DFT results

HSE06 run on Pb2Sn2ZnTe5 in P3m1 finished: theoretical band gap E_g = 0.93 eV
r²SCAN+D3(BJ) run on CdI2-type SnSe2, +4.5% [11-20] uniaxial strain finished: minimum optical phonon frequency ω_min at the Γ point (imaginary modes negative) = 121.0 cm⁻¹, 300 K lattice thermal conductivity (LTC) transverse to the c axis = 7.426 W/m·K; vs expt.: unstrained SnSe2 (P-3m1): thermal conductivity = 6.9 W/(m K) (single crystal, in the basal plane, 300 K, laser flash)
HSE06 run on Hf2Ti2C in P-3m1, lattice parameters set to Hf2Ti2O values (remark: without LO-TO splitting) finished: highest-frequency Γ mode without LO–TO splitting = 618 cm⁻¹
EAM (force field) run on MoCuAl4 in I4/mmm (remark: without LO-TO splitting) finished: highest-frequency Γ mode without LO–TO splitting = 294 cm⁻¹
HSE06 run on Cd2HgZnS4 in P3m1 finished: formation energy per atom = -0.68 eV atom⁻¹
PBEsol run on K6OTe2 in P-3m1 finished: θ_D^el = 202.8 K
r²SCAN+rVV10 run on Ge2GaSbSe5 in R3m finished: volume = 24.0 Å³/atom
PET-OMat-S (machine-learned potential) run on CaLaSi2 in Amm2 (remark: without LO-TO splitting) finished: highest-frequency Γ mode without LO–TO splitting = 337 cm⁻¹
r²SCAN+D3(BJ) run on 1T-PtS2, +2.25% shear deformation between [1-100] and [0001] (remark: without LO-TO splitting) finished: highest-frequency Γ mode without LO–TO splitting = 346 cm⁻¹; vs expt.: PtS2 (P-3m1): highest zone-centre phonon = 343 cm⁻¹ (film, Raman)
MACE-MPA-0 (machine-learned potential) run on CuZn2As2O8 in P-1 finished: minimum optical phonon frequency ω_min at the Γ point (imaginary modes negative) = 88.12 cm⁻¹
PBEsol run on Ge7Si3 in R3m, +0.8% biaxial strain in the (11-20) plane finished: strain-induced change in total energy = 1.503 meV/atom, average in-plane normal stress (+ tensile, − compressive) = 1.362 GPa
vdW-DF2 run on H4GeNCl3 in R3 finished: minimum optical phonon frequency ω_min at the Γ point (imaginary modes negative) = 62.57 cm⁻¹
r²SCAN+rVV10 run on Ta2N in P63/mmc finished: density of states N(E) averaged over approximately E_F ± 0.2 eV = 0.477 states/eV per atom
r²SCAN+rVV10 run on In2AuAlSb2P2 in P1 (remark: doubtful: it includes the strain energy of another functional's geometry) finished: formation energy per atom = -0.16 eV atom⁻¹
SevenNet-0 (machine-learned potential) run on Y2ZnGeO6 in R-3 finished: minimum optical phonon frequency ω_min at the Γ point (imaginary modes negative) = 123.0 cm⁻¹
HSE06 run on Cs2K2Cd4AsP3 in Cm, at 2 GPa finished: theoretical min. direct gap = 1.032 eV
PET-OMat-S (machine-learned potential) run on AgZr3 in P-6m2 finished: formation energy per atom = 0.05 eV atom⁻¹
r2SCAN run on Ag3In2I5 in C2/m finished: average electron effective mass = 0.45 m₀
r2SCAN run on Ba2P in Fm-3m finished: formation energy per atom = -1.02 eV atom⁻¹
HSEsol run on Ti4N3 in Cmmm, -0.75% [010] uniaxial strain finished: density of states N(E) averaged over approximately E_F ± 0.2 eV = 0.379 states/eV per atom, strain-induced change in total energy = 0.680 meV/atom, σ (uniaxial, tension positive) = -2.535 GPa
r²SCAN+SOC run on BaCaIr2Ge6 in Amm2, at 3 GPa finished: density of states N(E) averaged over approximately E_F ± 0.2 eV = 0.355 states/eV per atom
LDA run on Ru2CoCu in R-3m finished: theoretical band gap E_g = 0.00 eV
r²SCAN+SOC run on In3AsS3 in Cm (remark: doubtful: it includes the strain energy of another functional's geometry) finished: formation energy per atom = -0.62 eV atom⁻¹
HSEsol run on W2GaP in P4mm, lattice parameters set to W2SiP values (remark: without LO-TO splitting) finished: highest-frequency Γ mode without LO–TO splitting = 347 cm⁻¹
LDA run on CaZrO3 in R-3c (remark: doubtful: it includes the strain energy of another functional's geometry) finished: formation energy per atom = -3.66 eV atom⁻¹; vs expt.: CaZrO3 (Pnma): formation enthalpy = -1776 kJ/mol (powder, 298.15 K, hydrofluoric acid solution calorimetry)
PET-OMat-S (machine-learned potential) run on GaAlN2 in R3m, +2% equibiaxial strain in (0001), other strain components zero finished: strain-induced change in total energy = 12.47 meV/atom, average in-plane normal stress (+ tensile, − compressive) = 8.531 GPa
PBEsol run on ScAlN2 in C2/m finished: volume = 9.8 Å³/atom
r2SCAN run on Mg3ZnO4 in Cmmm, at 6 GPa finished: d_max from O to its first coordination shell = 2.111 Å, relative change in volume ΔV/V_0 = -3.139 %
WC run on Y2CuAl in Fm-3m finished: formation energy per atom = -0.31 eV atom⁻¹
HSE06 run on Sr4ZnAl in P4/mmm (remark: doubtful) finished: density of states N(E) averaged over approximately E_F ± 0.2 eV = 0.637 states/eV per atom
r2SCAN run on Ga3BN4 in P63mc finished: highest zone-center phonon frequency of the computed cell = 870.9 cm⁻¹, formation energy referenced to the P63mc phases of GaN and BN = 151.7 meV/atom
r2SCAN run on TaNi5 in P-62m, -1.5% [0001] uniaxial strain finished: a = 4.449 Å, c = 3.997 Å, mass density = 11.50 g/cm³, avg. NN distance r_NN = 2.474 Å, smallest first-neighbour distance of nickel = 2.457 Å, d_max from Ni to its first coordination shell = 2.767 Å